LDA run on MnNF (space group Pmn21), at 2 GPa finished: calculated band gap = 0.00 eV
GFN1-xTB (tight binding) run on β-tin Si (space group I41/amd) finished: cell volume per atom = 16.8 Å^3/atom [experiment: Si (Fd-3m): volume = 20.02 Å³/atom (300 K, diffraction)]
r2SCAN run on trigonal MgCu7S5Se3 (space group P3m1) finished: cell volume per atom = 18.9 Å^3/atom
HSE06 run on trigonal SrMnTeO6 (space group P312) (remark: without LO-TO splitting) finished: highest-frequency Γ mode without LO–TO splitting = 722 cm-1
r2SCAN run on PbRhF6 (space group R-3) finished: density of states N(E) averaged over approximately EF ± 0.2 eV = 0.722 states/eV per atom, spin polarization ratio near the Fermi energy = -97.42 %, maximum spin magnetic moment on a single atom = 0.636 Bohr magnetons
RPA@r2SCAN run on orthorhombic MgZnO2 (space group Pmmn) finished: formation enthalpy = -2.35 eV atom⁻¹
PBEsol+D3(BJ) run on triclinic C32H26P2O4 (space group P-1) finished: cell volume per atom = 9.0 Å^3/atom
r2SCAN+D3(BJ) run on tetragonal XeF2 (xenon(II) fluoride) (space group I4/mmm), under uniaxial strain of +1.5% in the [001] direction finished: electron effective mass m* = 1.64 m₀
LDA run on CS2 (space group Cmce), at 2 GPa finished: calculated band gap = 1.75 eV
r2SCAN run on Cu3AsS3Se (space group Cm), -0.75% biaxial strain in the (010) plane finished: cell volume per atom = 18.7 Å^3/atom
r2SCAN run on In3Ga2N5 (space group C2/m) finished: cell volume per atom = 11.4 Å^3/atom
HSE06 run on BaLaFeSnO6 (space group Pc) (remark: not the ground state) finished: Debye characteristic temperature from elastic data = 476.1 K
PBEsol run on Rb2SI4 (space group I4/mmm) finished: formation enthalpy = -0.98 eV atom⁻¹
PBEsol run on tetragonal Mn2NiPd (space group P4/nmm) (remark: not the ground state) finished: magnetization M = 1.74 μB per atom
r2SCAN run on orthorhombic Co6GaAl5 (space group Cmmm) finished: a = 3.998 angstrom, b-axis length = 11.99 angstrom, lattice parameter c = 5.652 angstrom, calculated density = 6.842 g/cm3, mean nearest-neighbor separation = 2.443 angstrom, shortest Co nearest-neighbour distance = 2.439 angstrom
TASK run on Sc2ZrTaN4 (space group P2/m), +2.25% uniaxial strain along [001], other dimensions held finished: density of states N(E) averaged over approximately EF ± 0.2 eV = 0.260 states/eV per atom